First-principles data

Crystal & Space group & Case & Method & Remark & Result & experiment \\
\hline
β-As2Te3 & R-3m & +1.6% biaxial strain in the (0001) plane, other dimensions held & BEEF-vdW & - & lowest optical phonon at the zone centre (negative if imaginary) -57.78 cm⁻¹ & - \\
Ca3In2Al & Cmmm & - & r2SCAN & - & density 3.804 g/cm³; mean distance to the nearest neighbour 3.269 Å; lattice constant a 5.365 Å; lattice constant b 16.11 Å; lattice constant c 3.807 Å; mean distance from the Al site to its 14 nearest neighbours 3.496 Å & - \\
2H-SnS2 & P-3m1 & - & LMBJ & - & theoretical band gap 2.44 eV & band gap 2.25 eV (2H polytype, hexagonal layered, single crystal, 300 K, FTIR optical absorption) \\
K2 O4 P1 Tl1 & #44 & - & MACE-MPA-0 (machine-learned potential) & without LO-TO splitting & highest zone-center phonon 949 cm⁻¹ & - \\
Cl5 I1 Rb6 & #189 & - & PET-OMAD-S (machine-learned potential) & - & bulk modulus 14 GPa & - \\
Al2 As2 Bi1 In1 & #156 & - & r2SCAN & - & volume 27.6 Å³ per atom & - \\
Ca1 Ge2 Pt1 Si1 & #107 & biaxial ε$_∥$ = +1.2%, (110) plane & SCAN+rVV10 & - & density of states within about 0.2 eV of the Fermi level 0.297 states/eV per atom; energy relative to the unstrained cell 2.326 meV/atom; mean in-plane stress, positive in tension 1.786 GPa & - \\
Ag3 Pt5 & #65 & - & r2SCAN & - & density 16.98 g/cm³; mean distance to the nearest neighbour 2.770 Å; lattice constant a 7.802 Å; lattice constant b 8.148 Å; lattice constant c 3.997 Å; mean distance from the Pt site to its 12 nearest neighbours 2.821 Å & - \\
BaF$_2$ (barium difluoride) & #189 & - & HLE16 & - & theoretical band gap 8.17 eV & BaF2 (Fm-3m): band gap 10.5 eV \\
Ga5 P3 Sb2 & #160 & - & r2SCAN & - & formation energy -0.32 eV per atom & - \\
Ti3Si4C7 & R3m & - & HSE06 & - & bulk modulus 203 GPa & - \\
H4 Pt1 Rb2 & #139 & - & LDA & - & volume 19.0 Å³ per atom & - \\